First-principles data

rhombohedral perovskite lanthanum gallium oxide (initially R$\bar{3}$c) was studied in SevenNet-l3i5 (machine-learned potential), where its volume equals 12 Å³/atom. As measured, it has a volume of 11.91 Å³/atom (diffraction).
Within PBEsol, CdZn4O5 in R3m (on the lattice of MgZn4O5) (remark: doubtful: the gap is so narrow that the bands may be crossed or inverted) is found to have a calculated smallest valence-to-conduction band gap at the same k-point of 0.081 eV.
Ru2PtNi in P4/mmm (+2.4% uniaxial strain along [100]) was studied in revPBE, where its calculated bandgap equals 0.0 eV.
V$_{12}$AlSn$_3$ in Pmmm (pressurized to 10 GPa) was studied in r2SCAN (remark: doubtful), where its electronic density of states near the Fermi level (within about 0.4 eV) equals 1.112 states/eV per atom.
A two-dimensional crystal of CrMoO$_6$ (both in-plane lattice constants changed by -1%) was studied in LDA (remark: doubtful), where its ionization potential (IP) equals 8.7 eV.
Ba2FeTaO6 in P4/mmm (+1.5% shear strain between [001] and [110]) was studied in LDA+U, where its electronic density of states near the Fermi level (within about 0.2 eV) equals 0.045 states/eV per atom, its DOS spin polarization near E$_F$ equals 27.64 % and its maximum local spin moment equals 4.138 μ_B.
RuAl$_2$B$_6$ in R$\bar{3}$m was studied in optB88-vdW, where its electronic density of states near the Fermi level (within about 0.2 eV) equals 0.451 states/eV per atom.
Within PBE, KLiTa$_2$O$_6$ in R3 (ε$_{biax}$ = +2.4% in the (0001) plane) (remark: doubtful) is found to have an energy relative to the unstrained structure of 13.43 meV per atom.
Within PBE, ScInGa$_2$N$_4$ in Pm (under uniaxial strain of +3% in the [100] direction) is found to have a lowest q = 0 optical phonon frequency ν$_{opt}$ (minus sign if imaginary) of 99.54 cm⁻¹.
Within PBE, Mo7CrN8 in Cm (-1.5% biaxial strain in the (001) plane, other dimensions held) is found to have an electronic density of states near the Fermi level (within about 0.4 eV) of 0.442 states/eV per atom, an energy relative to the unstrained structure of 9.750 meV per atom and a ⟨σ$_∥$⟩ (tension positive) of -10.96 GPa.
h-boron nitride was studied in LDA, where its elastic stiffness c33 equals 53.91 GPa, its elastic stiffness c44 equals 6.75 GPa and its Poisson's ratio (Voigt–Reuss–Hill average) equals 0.234. Measurements on BN (P63/mmc) find a C33 of 35.6 GPa (hexagonal), a C44 of 6.2 GPa (hexagonal, Raman spectroscopy) and a Poisson's ratio of 0.3 (hexagonal (h-BN)).
Within PET-MAD-S 1.6 (machine-learned potential), ReMoSe$_2$S$_2$ in P3m1 (remark: doubtful: it includes the strain energy of another functional's geometry) is found to have an E$_f$ of -0.5 eV atom⁻¹.